How well do first-principles methods describe CrReO4 (C2/m)?

Volume
- calculated, r²SCAN+U: 10.28 Å³/atom
- calculated, PBE+U: 10.75 Å³/atom
- calculated, r²SCAN+rVV10: 10.15 Å³/atom
- calculated, GGA-PBE: 10.38 Å³/atom
- experiment: 10.23 Å³/atom (diffraction)